First-principles data

| compound | symmetry | case | lab value | functional | mean atomic volume [Å³ per atom] |
|---|---|---|---|---|---|
| Al4Ga3Sb5As2 | R3m | - | - | PW91 | 28.6 |
| zinc metasilicate (ZnSiO<sub>3</sub>) | R3c, no. 161 | - | ZnSiO3 (C2/c): volume = 11.05 Å³/atom (diffraction) | rigid-ion Morse (force field) | 8.9 |
| LuAuH<sub>2</sub>F<sub>2</sub> | R3m, no. 160 | - | - | PBE+D3(BJ) | 14.6 |
| TiPdGe | P-62m | -2% uniaxial strain along [11-20] | unstrained TiPdGe (P-62m): volume = 15.52 Å³/atom (293 K, diffraction) | CHGNet 0.3.0 (machine-learned potential) | 15.8 |
| TiSn<sub>2</sub>Se<sub>6</sub> | C2/m, no. 12 | [010] axis strained uniaxially by -1% | - | PBE+D3(BJ) | 23.9 |
| In2TeS | Fmmm | -1.6% uniaxial strain along [001] | - | GGA-PBEsol | 27.5 |
| VCoB<sub>2</sub> | I-4m2, no. 119 | under an applied pressure of 5 GPa | - | PET-MAD-S 1.6 (machine-learned potential) | 8.1 |
| Pt<sub>6</sub>GeSi<sub>2</sub> | P-6, no. 174 | biaxial ε<sub>∥</sub> = -1.5%, (0001) plane | - | r²SCAN | 14.8 |
| manganese chromite (MnCr<sub>2</sub>O<sub>4</sub>) | I4<sub>1</sub>md, no. 109 | biaxial ε<sub>∥</sub> = +3%, (100) plane | unstrained MnCr2O4 (Fd-3m): volume = 10.72 Å³/atom (diffraction) | rigid-ion Morse (force field) | 11.4 |
| NaMnO2 | P-1 | -3% biaxial strain in the (001) plane | unstrained NaMnO2 (C2/m): volume = 10.70 Å³/atom (diffraction) | MACE-MPA-0+D3(BJ) (machine-learned potential) | 10.6 |
| C16 Zr<sub>2</sub>Ni | I4/mcm, no. 140 | biaxial ε<sub>∥</sub> = -1.6%, (001) plane | unstrained Zr2Ni (I4/mcm): volume = 18.47 Å³/atom (diffraction) | EAM (force field) | 17.6 |
| ordered Sn<sub>0.25</sub>Ge<sub>0.75</sub>Te | Cmmm, no. 65 | - | - | GGA-PBEsol | 26.9 |